Calculated properties

## SrPtZn (space group P-62m, #189), (10-10) surface plane, 6.3 Å film
DFT (LDA) results
electronic density of states near the Fermi level (within about 0.2 eV): 0.332 states/eV per atom

## La3In2Ge (space group P-3m1, #164), (10-10) surface plane, 9.3 Å film
DFT (PBEsol) results
surface formation energy: 1.0 J/m²

## CoPtCu4 (space group P-3m1), (10-10) surface, 4.5 Å film
DFT (LDA) results
E_vac − EF: 4.9 eV

## W3S4Te2 (space group Cm, #8), Se incorporated on the Te sublattice (SeTe) (site 1 of 2), 1 in 6
vdW-DF results
remark: doubtful: it includes the strain energy of another functional's geometry
ΔE_sub: -1.0 eV

## gamma'-molybdenum monocarbide, Ti incorporated on the Mo sublattice (TiMo) (site 1 of 2), 1 in 16
SevenNet-l3i5 (machine-learned potential) results
ΔE_sub: -0.6 eV

## KCu4S3 (space group P4/mmm, #123), neutral vacant K site (VK), 32-atom cell
DFT (PBEsol) results
electronic density of states near the Fermi level (within about 0.4 eV): 0.565 states/eV per atom

## Ti4Nb2CN5 (space group C2/m), (100) surface, 4.5 Å film
HSEsol results
remark: doubtful
electronic density of states near the Fermi level (within about 0.2 eV): 0.316 states/eV per atom

## rock-salt plutonium monophosphide
DFT (PBEsol) results
volume per atom: 22 Å³ per atom
expt.: volume = 22.71 Å³/atom (diffraction)

## ordered Cd0.25Hg0.75Te (space group R3m, #160), neutral vacant Hg site (VHg) (site 1 of 3), 32-atom cell
PBEsol+D3 results
computed energy of the lowest unoccupied state relative to the highest occupied state: 0.000 eV

## Pt3Pd2Zn4 (space group P-3m1, #164)
HSE03 results
electronic density of states near the Fermi level (within about 0.4 eV): 0.244 states/eV per atom

## tungsten (space group Pm-3n, #223), substitutional Pt (PtW) (12-fold site), 1 in 32
r2SCAN+SOC results
ΔE_sub: -0.4 eV

## La2HfZrO7 (space group Imma, #74), neutral vacant La site (VLa) (site 2 of 2), 44-atom cell, from the pure elements
MACE-MPA-0+D3(BJ) (machine-learned potential) results
ΔEf: 12.0 eV

## Co13Pt3 (space group P-6m2, #187), Ga incorporated on the Pt sublattice (GaPt) (site 1 of 2), 1 in 9
BEEF-vdW results
electronic density of states near the Fermi level (within about 0.4 eV): 1.005 states/eV per atom
spin polarisation in the vicinity of the Fermi level: -65.00 %
net spin magnetic moment per cell: 67.14 μB
largest local magnetic moment (spin contribution): 1.720 μB

## TaWN2 (space group Cmc21, #36), (110) surface plane, 12.2 Å film
DFT (r2SCAN) results
electronic density of states near the Fermi level (within about 0.2 eV): 0.375 states/eV per atom

## MgCu2P2O8 (space group C2), neutral O vacancy (site 3 of 4), 52-atom cell
DFT (PBEsol) results
computed largest gap near EF: 2.324 eV
computed energy of the lowest unoccupied state relative to the highest occupied state: 0.000 eV

## Ca2SnTe3 (space group Immm), (100) surface, 8.9 Å film
DFT (PBEsol) results
ionization energy: 4.0 eV

## Ag5Sn (space group C2/m, #12), (010) surface plane, 8.8 Å film
DFT (r2SCAN) results
remark: doubtful
E_vac − EF: 3.9 eV

## MgYAu4Zn2 (space group R-3m, #166), Lu incorporated on the Y sublattice (LuY), 1 in 4
hybrid DFT (HSE06) results
ΔE_sub: 0.2 eV

## iron diboride, slab model of the (10-10) surface, about 10 Å thick, with Co for the outermost Fe
DFT (LDA) results
electronic density of states near the Fermi level (within about 0.2 eV): 0.486 states/eV per atom

## ordered PbS0.25Se0.25Te0.5 (space group C2/m, #12), (010) surface plane, 8.8 Å film
DFT (LDA) results
ionization energy: 4.8 eV

## ordered Mg0.25Cd0.75S0.75Se0.25 (space group Cm, #8)
DFT (r2SCAN) results
effective mass of electrons: 0.18 m0

## Pd2Au (space group C2/c, #15), (001) surface plane, 9.2 Å film
DFT (PBEsol) results
electronic density of states near the Fermi level (within about 0.2 eV): 1.755 states/eV per atom

## ordered Ba1.5Sr1.5SnO (space group R-3m, #166)
WC results
computed energy gap: 0.0 eV

## YCu2Ga2 (space group P4/nmm, #129), (100) surface plane, 4.0 Å film
DFT (r2SCAN) results
average nearest-neighbor distance ⟨dNN⟩: 2.520 Å
film thickness (nucleus to nucleus): 2.417 Å
closest atom–atom distance: 2.433 Å